Computed values

Within r²SCAN+SOC, RuMgAs (P4/nmm, No. 129) is found to have an average volume per atom of 17.0 Å3/atom. Within rev-vdW-DF2, ordered Ga₀.₂₅Al₀.₇₅As (P3m1, No. 156) is found to have a ΔEf of -0.44 eV/atom. BiCuSeO (P4/nmm) was studied in HSE, where its theoretical direct band gap equals 1.417 eV. Within GGA-PBEsol, Al₂MgGeN₄ (Pm, No. 6) is found to have a speed of sound (shear waves, polycrystal) of 5.038 km s⁻¹ and a Debye characteristic temperature from elastic data of 747.4 K. Within GGA-PBEsol, Y2RuAgC (P4/mmm) is found to have a frequency of the lowest Γ-point optical mode (negative values denote imaginary frequencies) of 52.17 cm-1. ordered Mg₀.₂₅Zn₀.₇₅ZrRh (I4mm, No. 107) (uniaxial [001] strain of -1.6%) was studied in GGA-PBEsol, where its average volume per atom equals 16.2 Å3/atom. ZnGaCu (P4/nmm, No. 129) was studied in optB86b-vdW, where its ΔEf equals -0.01 eV/atom. Te₄As₃PI₄ (P3m1, No. 156) was studied in r²SCAN+D3(BJ), where its lattice constant a equals 8.034 Å, its c-axis lattice parameter equals 6.739 Å, its density equals 5.615 g/cm³, its nearest-neighbor distance averaged over all atoms equals 2.803 Å, its minimum first-shell coordination distance d_min of P equals 2.642 Å and its longest P–X distance (X = first-shell neighbor) equals 2.642 Å. Within HSE, HoBa₂SbO₆ (Fm-3m, No. 225) (-4.5% (001) biaxial strain) (remark: not the ground state) is found to have a net magnetic moment μ of 0.40 μB per atom. Within SevenNet-l3i5 (machine-learned potential), Co₂LuB₂ (Fddd, No. 70) is found to have an average volume per atom of 11.8 Å3/atom. Within LDA+U, K2NiF4-type rubidium tetrachlorocadmate is found to have a theoretical VBM–CBM gap of 2.92 eV. Within HSE, TaTi₆SiC₄ (P-6m2, No. 187) is found to have an electronic DOS in a window of about ±0.4 eV centered on the Fermi energy of 0.362 states/eV per atom. Cd₂Cs₂SSe₂ (C2/m, No. 12) (ε_biax = +2% in the (100) plane, all other strains zero) was studied in r²SCAN (remark: without LO-TO splitting), where its top zone-centre optical mode equals 325 cm-1. Mn₂P (dimanganese phosphide) (P4/nmm, No. 129) was studied in GGA-PBEsol (remark: not the ground state), where its bulk modulus B equals 179 GPa. Within GGA-PBEsol, ordered Hf₀.₅Ti₁.₅MoPt (I4mm, No. 107) (ε_biax = +2.4% in the (110) plane, all other strains zero) is found to have a frequency of the lowest Γ-point optical mode (negative values denote imaginary frequencies) of 60.35 cm-1. Within r²SCAN+rVV10, IrCo₃ (P-6m2, No. 187) is found to have a net magnetic moment μ of 1.52 μB per atom. Within HSE, NbTaGe (Fmmm, No. 69) is found to have an electronic DOS in a window of about ±0.2 eV centered on the Fermi energy of 0.473 states/eV per atom. SbNS₂F₆ (C2/m, No. 12) was studied in PET-OMat-S+D3(BJ) (machine-learned potential), where its frequency of the lowest Γ-point optical mode (negative values denote imaginary frequencies) equals 32.68 cm-1. Within HSE, Pb₄SbSe₂Br (I4/mmm, No. 139) is found to have a highest Γ-point phonon frequency of the simulation cell of 137.5 cm-1. CdAuNiSr (R3m, No. 160) (+4.5% (11-20) biaxial strain) was studied in GGA-PBEsol, where its electronic DOS in a window of about ±0.2 eV centered on the Fermi energy equals 0.478 states/eV per atom, its average band velocity magnitude at EF equals 5.206 10⁵ m/s and its average of the two in-plane principal stresses (tension taken as positive) equals 2.902 GPa. ZnTi₆Te₂ (P-62m, No. 189) was studied in SCAN, where its ΔEf equals -0.45 eV/atom. Within r²SCAN+SOC, B2 CoTi is found to have a net magnetic moment μ of 0.43 μB per atom. Within GGA-PBEsol, Th₂P₂Se (P-3m1, No. 164) is found to have a density of 8.027 g/cm³, a nearest-neighbor distance averaged over all atoms of 2.860 Å, a lattice constant a of 4.843 Å, a c-axis lattice parameter of 6.161 Å and a ⟨d⟩ from the P site to its 4 NNs of 2.821 Å. Within r²SCAN, Ga₃AsSb₂ (P3m1, No. 156) (P = 2 GPa) is found to have a lattice constant a of 4.188 Å, a c-axis lattice parameter of 10.26 Å, a density of 5.623 g/cm³, a nearest-neighbor distance averaged over all atoms of 2.527 Å, a minimum first-shell coordination distance d_min of As of 2.435 Å and a longest As–X distance (X = first-shell neighbor) of 2.525 Å. Within GGA-PBEsol, ordered MgSe₀.₇₅Te₀.₂₅ (Cm, No. 8) (uniaxial [010] strain of -0.5%) is found to have a strain energy Es of 0.091 meV atom⁻¹ and an applied uniaxial stress (σ > 0 for tension) of -0.196 GPa. Within mBJ, ZnMg₆O₇ (R-3m, No. 166) is found to have a theoretical VBM–CBM gap of 5.43 eV. BiSBr (bismuth sulfobromide) (P2₁/m, No. 11) (+1.6% (100) biaxial strain) was studied in r²SCAN+D3(BJ) (remark: without LO-TO splitting), where its top zone-centre optical mode equals 275 cm-1. Measurements on BiSBr (Pnma) find a highest zone-centre phonon of 287 cm⁻¹ (at room temperature, by Raman spectroscopy, on crystals). Within r²SCAN+rVV10, WTe₂ (tungsten ditelluride) (R3m, No. 160) is found to have an average volume per atom of 25.9 Å3/atom. TiPt2S6 (C2/m) was studied in HSE06+D3(BJ), where its ΔEf equals -0.83 eV/atom. Within DFT-LDA, Ta8CoSi3 (P422) is found to have an electronic DOS in a window of about ±0.4 eV centered on the Fermi energy of 0.666 states/eV per atom. Within RPA@r²SCAN, AlCuNiNb (F-43m, No. 216) is found to have a ΔEf of -0.28 eV/atom. AlIn3NP3 (Cm) (+3.6% shear strain between [100] and [010]) was studied in HSE, where its theoretical VBM–CBM gap equals 0.48 eV.